BeF2 (I-42d) by SevenNet-l3i5 (machine-learned potential) -> cell volume per atom 13.6 A^3/atom; vs experiment: BeF2 (P6222): volume = 12.43 Å³/atom (diffraction)
CdMg2Te3 (Cc) by PBEsol+D3 -> formation energy per atom -0.62 eV per atom
TiNb₂C₂ (Immm) by HSEsol+SOC -> DOS within ~0.2 eV of EF 0.303 states/eV per atom
manganese diantimonide (MnSb₂) (I4/mcm) by DFT-LDA (remark: doubtful) -> spin polarisation of the electronic states near the Fermi level 0.02 %
Ca₂IrCdC (P4/mmm) by SCAN -> formation energy per atom -0.40 eV per atom
K₂MgSnS₄ (I4̄2m) by DFT (r2SCAN) -> lowest Γ-point phonon frequency excluding acoustic modes (imaginary reported as negative) 84.19 1/cm, orientationally averaged electronic relative permittivity εr,∞ 4.140, polarization-averaged long-wavelength refractive index 2.035, birefringence (ne − no) 0.148
NiGaO₃ (P6₃/mmc), (112̄0) in-plane biaxial strain of +1% by DFT (r2SCAN) (remark: without LO-TO splitting) -> maximum zone-center phonon frequency (no LO-TO splitting) 763 1/cm
NiAu2CuSn2 (Immm), at 16 GPa by PET-OMat-S (machine-learned potential) (remark: without LO-TO splitting) -> maximum zone-center phonon frequency (no LO-TO splitting) 231 1/cm
HfSiC₂ (P3m1), -1% axial strain in the [0001] direction by DFT (r2SCAN) -> strain averaged over the two transverse directions 0.329 %
SrPdSb (P6̄m2), [11̄00] axis strained by +3%, remaining dimensions unchanged by LAK (remark: doubtful) -> elastic strain energy 8.559 meV atom⁻¹
Al₄P₂AsSb (I4̄) by LAK (remark: doubtful: it includes the strain energy of another functional's geometry) -> formation energy per atom -0.54 eV per atom
BaPdO₃ (C2/m) by DFT (PBEsol) -> static εr 18.6
Pd₃Se₂ (R32) by hybrid DFT (HSE06) -> cell volume per atom 18.8 A^3/atom
Cd5SeTe4 (R3m), -3% biaxial strain in the (0001) plane, other dimensions held by hybrid DFT (HSE06) -> calculated VBM–CBM gap 1.28 eV; vs experiment: unstrained Cd5SeTe4 (alloy, F-43m): band gap = 1.43 eV (photoluminescence)
NbWIr₂ (Pmmm) by OFR2 -> DOS within ~0.2 eV of EF 0.676 states/eV per atom, average electron speed at the Fermi level 5.918 10⁵ m/s
TaRuAs (F4̄3m) by GW (G₀W₀@r²SCAN) -> calculated lowest direct band-gap energy E_dir 1.528 eV
HfTaNi₄Si₄ (Cmmm) by HSEsol -> longitudinal sound speed in the polycrystalline material 5.997 km/s, shear sound speed (polycrystalline) 3.091 km/s, elastic Debye temperature θD 441.8 K
SrMgAu₂Si₂ (P3̄m1) by HSEsol -> DOS within ~0.2 eV of EF 0.293 states/eV per atom, Voigt–Reuss–Hill shear modulus 44.72 GPa, E_VRH 113.8 GPa, elastic stiffness constant C11 192.6 GPa, elastic stiffness constant C12 69.03 GPa, elastic stiffness constant C13 48.20 GPa
hafnium ditelluride (HfTe₂) (P3̄m1) by DFT-LDA -> calculated VBM–CBM gap 0.00 eV
Rh₃Ir (Pm3̄m) by HISS -> calculated VBM–CBM gap 0.00 eV
InAl2P3 (Imm2), -1.2% biaxial strain in the (001) plane by WC -> calculated VBM–CBM gap 1.36 eV
Heusler VFe₂Ga by PBEsol+DMFT -> maximum long-time d-shell magnetic moment in the paramagnetic phase 0.081 μB, largest instantaneous d-shell moment m_inst 1.742 μB
Lu₄CS₃ (I4/mmm) by DFT (PBEsol) -> formation energy per atom -1.66 eV per atom
V₃Cr (Immm) by hybrid DFT (HSE06) -> calculated VBM–CBM gap 0.00 eV